First-principles data

With DD-RSH-CAM, we obtain for a carbon vacancy defect (Vac_C) in 24R-silicon carbide (site 3a at 0 0 0.24) a (+2/+1) double donor level above the valence band of 1.67 eV, a (+2/+1) double donor level below the conduction band of 1.17 eV, a (+1/0) donor level above the valence band of 1.87 eV and a (+1/0) donor level below the conduction band of 0.97 eV.
Calculations on zinc-blende cadmium sulfide with r²SCAN yield a mean atomic volume of 25 A^3/atom. When it is measured, the volume is 24.81 Å³/atom (diffraction).
With r2SCAN+rVV10 with HSE06 band edges, we obtain for a native vanadium interstitial in sulvanite-type copper vanadium telluride (in the growth that favours it most) (remark: further charges may be stable) a midgap formation energy of 1.39 eV.
Calculations on magnesium at the indium position (Mg_In) in indium nitrate (Cc, #9) (in equilibrium with the phases into which the crystal would decompose) with r2SCAN with HSE06 band edges (remark: further charges may be stable) yield a formation energy at the VBM for charge state 0 of 1.60 eV and a formation energy at the VBM for charge state -1 of 3.06 eV.
Calculations on carbon at the oxygen position (C_O) in Ba5Ta4O15 (barium tantalum oxide) (P-3m1, #164) (site 3e at 0.5 0 0) with r2SCAN with HSE06 band edges (remark: further charges may be stable) yield a no. of unpaired e⁻ (charge +4) of 0.00, a no. of unpaired e⁻ (charge +2) of 0.00, a no. of unpaired e⁻ (charge 0) of 2, a no. of unpaired e⁻ (charge -1) of 1 and a no. of unpaired e⁻ (charge -2) of 0.00.
With r2SCAN with HSE06 band edges, we obtain for Cl on O's site in reidite (ZrSiO4) (I41/a) (in the growth that favours it most) (remark: further charges may be stable) a midgap formation energy of 1.70 eV.
Calculations on TlIn2Sn2Cl7 (thallium indium tin chloride) (C2/m, #12) with r2SCAN+rVV10 yield a monolayer ionization energy of 5.94 eV, an electron affinity E_EA of the free-standing monolayer of 2.91 eV, an out-of-plane distance between a layer's outermost nuclei of 3.45 Å, a d_interlayer (bulk) of 4.40 Å and a d_min (interlayer, atom to atom) of 3.08 Å.
With r²SCAN, we obtain for Zn2Ge2As3P (C2) a mean atomic volume of 22 A^3/atom.
With HSE, we obtain for a (0 0 1) slab of cotunnite (lead chloride) (Pnma, #62) (Cl termination above Pb, from the bulk band edges) an ionization potential of 7.3 eV.
Calculations on zirconium at the lanthanum position (Zr_La) in SrLaInO4 (strontium lanthanum indium oxide) (Pca2_1, #29) (in the growth that favours it most) with r2SCAN with HSE06 band edges yield a midgap formation energy of 0.76 eV.
With r2SCAN+rVV10, we obtain for a randomly substituted solid solution of Hf(S1−xSex)2 (x = 0.111) (P-3m1, #164) a mean atomic volume of 23 A^3/atom.
Calculations on the (212) surface of CaB3O3(OH)5·H2O (P-1) (ending in H over OH (out of BO3H3), CaOH2 (out of CaBO3H2), half a plane of O, H, half a plane of O, BO2 (out of CaBO3H2), BO, BO3H3, 2 H, BO2H2 (out of BO3H3), BO, CaBO3H2, 2 O and H, from the bulk band edges) with r2SCAN+rVV10 yield an ionization potential of 6.2 eV.